At the GFN1-xTB (tight binding) level, CuPt-ordered In0.5Ga0.5P in R3m, No. 160 shows an average volume per atom of 24.1 Å³/atom.

According to r²SCAN, antifluorite Mg2Sn in Fm-3m, No. 225 (at 3 GPa) has a computed band gap of 0.30 eV. When Mg2Sn (antifluorite, Fm-3m) at ambient pressure is measured, the band gap is 0.21 eV (298 K).

According to PET-OMat-S (machine-learned potential), InGaBP3 in Imm2, No. 44 has an enthalpy of formation of -0.08 eV/atom.

At the GGA-PBEsol level, HfZr2C3 in I4/mmm, No. 139 (constrained to the HfTa2C3 lattice) shows a mean nearest-neighbour (NN) spacing of 2.235 Å and a mean distance d_avg of the 6 nearest atoms from the Zr site of 2.248 Å.

According to GGA-PBEsol, LiTlGe in F-43m, No. 216 has a bulk elastic modulus of 41 GPa.

According to PET-OMAD-S+D3(BJ) (machine-learned potential), GaAl2N3 in P3m1 (-1% biaxial strain in the (0001) plane) has an average volume per atom of 10.4 Å³/atom.

At the GGA-PBE level, Ti2CuAl in I4/mmm, No. 139 shows a density of states N(E) averaged over approximately EF ± 0.2 eV of 1.165 states/eV per atom and a mean carrier speed at the Fermi energy of 3.125 10⁵ m/s.

According to PET-OMAD-S (machine-learned potential), NaCl (at 2 GPa) has a Hill shear modulus of 18.27 GPa, an E_Hill of 46.76 GPa, an elastic tensor component C11 of 76.48 GPa, an elastic tensor component C12 of 14.84 GPa, an elastic tensor component C44 of 12.69 GPa and a Poisson's ratio from the Hill-averaged bulk and shear moduli of 0.280. When NaCl (B1 rocksalt, Fm-3m) at ambient pressure is measured, the C44 is 12.8 GPa (300 K, earlier experiment). When NaCl (Fm-3m) at ambient pressure is measured, the Young's modulus is 40 GPa (polycrystal, hot forged). When NaCl (cubic, Fm-3m) at ambient pressure is measured, the C11 is 48.7 GPa (single crystal, 298 K) and the Poisson's ratio is 0.25 (polycrystal, 293 K). When NaCl (halite, Fm-3m) at ambient pressure is measured, the shear modulus is 14.7 GPa (298 K). When NaCl (rock-salt, Fm-3m) at ambient pressure is measured, the C12 is 12.4 GPa (single crystal, 298 K).

According to GGA-PBEsol, α-MgH2 in P42/mnm (remark: doubtful) has a direction-averaged CLTE at 300 K of 3.926 ppm/K, a linear thermal expansivity normal to the c-axis at 300 K of 2.178 ppm/K and a Grüneisen coefficient at a temperature of 300 K of 0.300.

According to GGA-PBEsol, MgZn2O3 in I-4m2, No. 119 has a lowest zone-centre optic mode frequency (negative when imaginary) of 115.6 cm⁻¹, an average electronic part of the relative permittivity of 4.207, a lattice thermal conductivity (κxx + κyy + κzz)/3 at 300 K of 30.27 W/mK, a basal-plane (⊥ c) lattice thermal conductivity at T = 300 K of 34.02 W/mK, a direction-averaged lattice contribution to the thermal conductivity at 300 K with every element isotopically pure of 32.61 W/mK and a directionally averaged long-wavelength refractive index of 2.051.

According to PET-OMat-S (machine-learned potential), ordered Ga0.5Al0.5N in R-3m, No. 166 (biaxially strained by +1% in the (11-20) plane) has an energy relative to the unstrained structure of 2.954 meV/atom and an average in-plane stress (tensile positive) of 5.195 GPa.

According to LDA, O3-NaCoO2 in R-3m, No. 166 (biaxially strained by -0.5% in the (0001) plane) (remark: doubtful) has a harmonic mean of the directional hole effective masses of 3.494 m_e.

At the PBEsol on HSE06 bands with spin–orbit coupling level, HfSiC2 in P3m1 (-2.4% uniaxial strain along [1-100]) shows an orientation-averaged mobility of holes at 300 K of 81.50 cm2/V·s, a 300 K mobility of holes in the loading direction of 108.5 cm2/V·s and a μp (⊥ stress, avg., 300 K) of 68.02 cm2/V·s.

According to GGA-PBEsol, tetragonal ZrO2 has a lowest zone-centre optic mode frequency (negative when imaginary) of 115.1 cm⁻¹, a lattice thermal conductivity (κxx + κyy + κzz)/3 at 300 K of 5.521 W/mK, a basal-plane (⊥ c) lattice thermal conductivity at T = 300 K of 6.149 W/mK, a c-axis phonon thermal conductivity κph at T = 300 K of 4.264 W/mK and a direction-averaged lattice contribution to the thermal conductivity at 300 K with every element isotopically pure of 5.541 W/mK. Experiment gives ZrO2 (P42/nmc) a thermal conductivity of 2.5 W/(m K) (tetragonal, ceramic, 293 K, Y2O3-stabilised (Y-TZP)).

According to r²SCAN, GaP (constrained to the GaAs lattice) has a computed minimum direct band gap of 1.325 eV. When unstrained GaP (F-43m) is measured, the smallest direct gap is 2.77 eV (298 K, spectroscopic ellipsometry).

According to GGA-PBEsol, TiPtSi in Pnma, No. 62 (remark: without LO-TO splitting) has a highest-frequency Γ mode without LO–TO splitting of 452 cm⁻¹.